At the PET-OMAD-S (machine-learned potential) level, Li2PbIn (space group P4/mmm) shows a bulk elastic modulus of 33 GPa.
According to PET-OMat-S (machine-learned potential), HgMnSSe (space group R3m) has a bulk elastic modulus of 17 GPa.
According to PET-OMAD-S (machine-learned potential), VW3Si4 (space group Pmm2) has a bulk elastic modulus of 204 GPa.
When WN (P-6m2) is measured, the bulk modulus is 383 GPa. According to LDA, δ-WN (space group P-6m2) has a bulk elastic modulus of 424 GPa.
At the EAM (force field) level, PtPdNi2 (space group R3m) shows a bulk elastic modulus of 187 GPa.
At the PBEsol level, ScGaO3 (space group Pm-3m) shows a bulk elastic modulus of 120 GPa.
At the GFN1-xTB (tight binding) level, InGa2P3 (space group Imm2) shows a bulk elastic modulus of 72 GPa.
Experiment gives NbAs (I41md) a bulk modulus of 179.6 GPa (tetragonal, powder, 300 K, high-pressure XRD). At the r2SCAN level, NbAs (space group I41md) shows a bulk elastic modulus of 172 GPa.